When B2 TaMo (cell parameters taken from WMo) is calculated with DFT-PBEsol, the bulk modulus is 303 GPa.
When AgHF2 (R-3m) is calculated with DFT-PBE, the bulk modulus is 37 GPa.
We ran DFT-PBEsol on ordered Ge0.25Si0.75 (P3m1, No. 156) (under biaxial strain of -2% in the (0001) plane) and found that its bulk modulus is 100 GPa.
When gray tin (tin) (P = 6 GPa) is calculated with DFT-PBEsol, the bulk modulus is 69 GPa. Experimentally, Sn (diamond cubic (alpha), Fd-3m) at ambient pressure has a bulk modulus of 43 GPa.